According to SG4, Rb3SeO4H (P-43m) has a stiffness matrix element C44 of 13.00 GPa, a Voigt-Reuss-Hill Poisson ratio ν_VRH of 0.262, a longitudinal sound speed in the polycrystalline material of 3.323 km s⁻¹, a transverse sound velocity vt of the polycrystalline aggregate of 1.888 km s⁻¹ and a ΘD (elastic) of 222.3 K.
According to DFT (LDA), TiFe2Pb (Fm-3m) has a stiffness matrix element C44 of 96.15 GPa, a Voigt-Reuss-Hill Poisson ratio ν_VRH of 0.303, a longitudinal sound speed in the polycrystalline material of 5.415 km s⁻¹, a transverse sound velocity vt of the polycrystalline aggregate of 2.880 km s⁻¹ and a ΘD (elastic) of 402.8 K.
At the SevenNet-0 (machine-learned potential) level, Y4P3Se (I4/mmm, #139) shows a stiffness matrix element C44 of 32.69 GPa, a Voigt-Reuss-Hill Poisson ratio ν_VRH of 0.279, a longitudinal sound speed in the polycrystalline material of 5.552 km s⁻¹, a transverse sound velocity vt of the polycrystalline aggregate of 3.075 km s⁻¹ and a ΘD (elastic) of 357.3 K.
According to MACE-MPA-0 (machine-learned potential), ZnLa2SiO6 (R-3, #148) has a stiffness matrix element C44 of 64.39 GPa, a Voigt-Reuss-Hill Poisson ratio ν_VRH of 0.314, a longitudinal sound speed in the polycrystalline material of 6.237 km s⁻¹, a transverse sound velocity vt of the polycrystalline aggregate of 3.247 km s⁻¹ and a ΘD (elastic) of 477.9 K.
According to optPBE-vdW, MgPtCuIn (F-43m, #216) has a stiffness matrix element C44 of 57.69 GPa and a Voigt-Reuss-Hill Poisson ratio ν_VRH of 0.392.
At the PET-OMAD-S+D3(BJ) (machine-learned potential) level, Cd7S6Se (R3m, #160) shows a stiffness matrix element C44 of 12.79 GPa, a Voigt-Reuss-Hill Poisson ratio ν_VRH of 0.390, a longitudinal sound speed in the polycrystalline material of 4.032 km s⁻¹, a transverse sound velocity vt of the polycrystalline aggregate of 1.710 km s⁻¹ and a ΘD (elastic) of 198.2 K.
At the PET-MAD-S 1.6 (machine-learned potential) level, V4PdSi5 (P4/mmm, #123) (remark: doubtful: the cell is unstable against strain in DFT) shows a stiffness matrix element C44 of 36.42 GPa and a Voigt-Reuss-Hill Poisson ratio ν_VRH of 0.400.
At the PET-OMat-S (machine-learned potential) level, PtNi2Co3 (P4/mmm, #123) shows a stiffness matrix element C44 of 134.7 GPa, a Voigt-Reuss-Hill Poisson ratio ν_VRH of 0.244, a longitudinal sound speed in the polycrystalline material of 5.067 km s⁻¹, a transverse sound velocity vt of the polycrystalline aggregate of 2.947 km s⁻¹ and a ΘD (elastic) of 427.7 K.
At the PET-OMat-S (machine-learned potential) level, CaGa3Al4 (P4/mmm, #123) shows a stiffness matrix element C44 of 27.85 GPa, a Voigt-Reuss-Hill Poisson ratio ν_VRH of 0.364, a longitudinal sound speed in the polycrystalline material of 4.731 km s⁻¹, a transverse sound velocity vt of the polycrystalline aggregate of 2.190 km s⁻¹ and a ΘD (elastic) of 269.7 K.
According to SevenNet-l3i5 (machine-learned potential), Hf2Zr3Rh (R-3m, #166) has a stiffness matrix element C44 of 16.75 GPa, a Voigt-Reuss-Hill Poisson ratio ν_VRH of 0.418, a longitudinal sound speed in the polycrystalline material of 3.869 km s⁻¹, a transverse sound velocity vt of the polycrystalline aggregate of 1.450 km s⁻¹ and a ΘD (elastic) of 176.1 K.
According to DFT-PBEsol, Cd3N2 (P6_3/mmc, #194) has a stiffness matrix element C44 of 32.79 GPa, a Voigt-Reuss-Hill Poisson ratio ν_VRH of 0.381, a longitudinal sound speed in the polycrystalline material of 4.369 km s⁻¹, a transverse sound velocity vt of the polycrystalline aggregate of 1.914 km s⁻¹ and a ΘD (elastic) of 255.3 K.
At the PET-MAD-S 1.6 (machine-learned potential) level, Rh2CuAl3 (P3m1, #156) shows a stiffness matrix element C44 of 64.82 GPa, a Voigt-Reuss-Hill Poisson ratio ν_VRH of 0.280, a longitudinal sound speed in the polycrystalline material of 5.726 km s⁻¹, a transverse sound velocity vt of the polycrystalline aggregate of 3.164 km s⁻¹ and a ΘD (elastic) of 435.6 K.
At the PET-OMAD-S (machine-learned potential) level, chalcopyrite CuGaS2 (I-42d) shows a stiffness matrix element C44 of 48.36 GPa, a highest Gamma-point phonon wavenumber of the calculated cell of 350.6 1/cm, a Voigt-Reuss-Hill Poisson ratio ν_VRH of 0.320, a longitudinal sound speed in the polycrystalline material of 5.351 km s⁻¹, a transverse sound velocity vt of the polycrystalline aggregate of 2.752 km s⁻¹ and a ΘD (elastic) of 348.3 K. As measured, it has a Debye temperature of 356 K (limit T to 0 K).
According to DFT (LDA), HfZn3 (Pm-3m, #221) (at the lattice parameters of NbZn3) has a stiffness matrix element C44 of 106.8 GPa, a Voigt-Reuss-Hill Poisson ratio ν_VRH of 0.326, a longitudinal sound speed in the polycrystalline material of 4.854 km s⁻¹, a transverse sound velocity vt of the polycrystalline aggregate of 2.464 km s⁻¹ and a ΘD (elastic) of 339.6 K.
According to MACE-MPA-0 (machine-learned potential), LiBa2AgBr6 (R3, #146) has a stiffness matrix element C44 of 3.92 GPa, a Voigt-Reuss-Hill Poisson ratio ν_VRH of 0.362, a longitudinal sound speed in the polycrystalline material of 2.087 km s⁻¹, a transverse sound velocity vt of the polycrystalline aggregate of 0.970 km s⁻¹ and a ΘD (elastic) of 100.2 K.
According to MACE-MPA-0 (machine-learned potential), CaLaZn3In (P3m1, #156) has a stiffness matrix element C44 of 27.52 GPa, a Voigt-Reuss-Hill Poisson ratio ν_VRH of 0.228, a longitudinal sound speed in the polycrystalline material of 3.758 km s⁻¹, a transverse sound velocity vt of the polycrystalline aggregate of 2.232 km s⁻¹ and a ΘD (elastic) of 255.8 K.
According to DFT-PBEsol, AlFeB2O6 (R-3) (remark: not the ground state) has a stiffness matrix element C44 of 92.41 GPa, a largest atomic spin magnetic moment of 3.988 μ_B, a Voigt-Reuss-Hill Poisson ratio ν_VRH of 0.263, a longitudinal sound speed in the polycrystalline material of 9.424 km s⁻¹, a transverse sound velocity vt of the polycrystalline aggregate of 5.347 km s⁻¹ and a ΘD (elastic) of 868.8 K.
At the MACE-MPA-0 (machine-learned potential) level, Ti2CP (P63/mmc) shows a stiffness matrix element C44 of 161.6 GPa, a Voigt-Reuss-Hill Poisson ratio ν_VRH of 0.243, a longitudinal sound speed in the polycrystalline material of 8.802 km s⁻¹, a transverse sound velocity vt of the polycrystalline aggregate of 5.129 km s⁻¹ and a ΘD (elastic) of 729.8 K.
According to DFT-PBEsol, MgCdHg2Te4 (P3m1, #156) has a stiffness matrix element C44 of 10.53 GPa, a Voigt-Reuss-Hill Poisson ratio ν_VRH of 0.356, a longitudinal sound speed in the polycrystalline material of 2.984 km s⁻¹, a transverse sound velocity vt of the polycrystalline aggregate of 1.409 km s⁻¹ and a ΘD (elastic) of 145.5 K.
According to PET-OMAD-S (machine-learned potential), YMgB4 (P6/mmm, #191) (1/1 SL) has a stiffness matrix element C44 of 80.06 GPa, a Voigt-Reuss-Hill Poisson ratio ν_VRH of 0.168, a longitudinal sound speed in the polycrystalline material of 8.377 km s⁻¹, a transverse sound velocity vt of the polycrystalline aggregate of 5.294 km s⁻¹ and a ΘD (elastic) of 788.5 K.
At the SevenNet-l3i5 (machine-learned potential) level, kesterite Cu2ZnGeSe4 shows a stiffness matrix element C44 of 28.23 GPa, a highest Gamma-point phonon wavenumber of the calculated cell of 236.1 1/cm, a Voigt-Reuss-Hill Poisson ratio ν_VRH of 0.342, a longitudinal sound speed in the polycrystalline material of 4.027 km s⁻¹, a transverse sound velocity vt of the polycrystalline aggregate of 1.974 km s⁻¹ and a ΘD (elastic) of 233.7 K. Experiment gives Cu2ZnGeSe4 (I-42m) a Debye temperature of 260 K (polycrystal, from elastic constants, from ultrasonic pulse-echo speeds of sound).
At the PET-OMat-S (machine-learned potential) level, IrCo4 (R-3m, #166) shows a stiffness matrix element C44 of 92.67 GPa, a Voigt-Reuss-Hill Poisson ratio ν_VRH of 0.269, a longitudinal sound speed in the polycrystalline material of 5.467 km s⁻¹, a transverse sound velocity vt of the polycrystalline aggregate of 3.072 km s⁻¹ and a ΘD (elastic) of 445.6 K.
At the PET-MAD-S 1.6 (machine-learned potential) level, Sc3ZrSb2 (P-4m2, #115) shows a stiffness matrix element C44 of 37.31 GPa, a Voigt-Reuss-Hill Poisson ratio ν_VRH of 0.284, a longitudinal sound speed in the polycrystalline material of 4.702 km s⁻¹, a transverse sound velocity vt of the polycrystalline aggregate of 2.581 km s⁻¹ and a ΘD (elastic) of 299.6 K.
At the PET-OMat-S (machine-learned potential) level, Be3Zn2Se2Te3 (R3m, #160) shows a stiffness matrix element C44 of 28.21 GPa, a Voigt-Reuss-Hill Poisson ratio ν_VRH of 0.256, a longitudinal sound speed in the polycrystalline material of 4.404 km s⁻¹, a transverse sound velocity vt of the polycrystalline aggregate of 2.521 km s⁻¹ and a ΘD (elastic) of 292.5 K.
At the PET-OMat-S (machine-learned potential) level, NbSi2C3 (P3m1, #156) shows a stiffness matrix element C44 of 70.77 GPa, a Voigt-Reuss-Hill Poisson ratio ν_VRH of 0.272, a longitudinal sound speed in the polycrystalline material of 8.723 km s⁻¹, a transverse sound velocity vt of the polycrystalline aggregate of 4.884 km s⁻¹ and a ΘD (elastic) of 711.1 K.
According to PET-OMAD-S (machine-learned potential), BaMgTe2 (R-3m, #166) has a stiffness matrix element C44 of 23.04 GPa, a Voigt-Reuss-Hill Poisson ratio ν_VRH of 0.289, a longitudinal sound speed in the polycrystalline material of 3.470 km s⁻¹, a transverse sound velocity vt of the polycrystalline aggregate of 1.889 km s⁻¹ and a ΘD (elastic) of 195.6 K.
At the MACE-MPA-0 (machine-learned potential) level, Ni2PdZn3 (P4/mmm, #123) (remark: doubtful: the cell is unstable against strain in DFT) shows a stiffness matrix element C44 of 89.99 GPa and a Voigt-Reuss-Hill Poisson ratio ν_VRH of 0.370.
According to EAM (force field), ordered Mo0.5W1.5Ta (P4/mmm, #123) has a stiffness matrix element C44 of 124.4 GPa, a Voigt-Reuss-Hill Poisson ratio ν_VRH of 0.305, a longitudinal sound speed in the polycrystalline material of 4.910 km s⁻¹, a transverse sound velocity vt of the polycrystalline aggregate of 2.602 km s⁻¹ and a ΘD (elastic) of 340.3 K.
At the MACE-MPA-0 (machine-learned potential) level, Y4AgGa (P4/mmm, #123) shows a stiffness matrix element C44 of 32.14 GPa, a Voigt-Reuss-Hill Poisson ratio ν_VRH of 0.294, a longitudinal sound speed in the polycrystalline material of 3.873 km s⁻¹, a transverse sound velocity vt of the polycrystalline aggregate of 2.091 km s⁻¹ and a ΘD (elastic) of 231.1 K.
According to MACE-MPA-0 (machine-learned potential), In3P2As (I-4m2, #119) has a stiffness matrix element C44 of 35.62 GPa, a Voigt-Reuss-Hill Poisson ratio ν_VRH of 0.320, a HV (empirical estimate) of 3.948 GPa, a longitudinal sound speed in the polycrystalline material of 4.524 km s⁻¹, a transverse sound velocity vt of the polycrystalline aggregate of 2.328 km s⁻¹ and a ΘD (elastic) of 256.8 K.
At the MACE-MPA-0+D3(BJ) (machine-learned potential) level, CsNbS2 (P-6m2, #187) shows a stiffness matrix element C44 of 40.55 GPa, a Voigt-Reuss-Hill Poisson ratio ν_VRH of 0.264, a longitudinal sound speed in the polycrystalline material of 5.349 km s⁻¹, a transverse sound velocity vt of the polycrystalline aggregate of 3.027 km s⁻¹ and a ΘD (elastic) of 356.8 K.
According to MACE-MPA-0 (machine-learned potential), In3Al3PAs5 (P3m1, #156) has a stiffness matrix element C44 of 23.41 GPa, a Voigt-Reuss-Hill Poisson ratio ν_VRH of 0.311, a HV (empirical estimate) of 4.205 GPa, a longitudinal sound speed in the polycrystalline material of 4.780 km s⁻¹, a transverse sound velocity vt of the polycrystalline aggregate of 2.502 km s⁻¹ and a ΘD (elastic) of 281.8 K.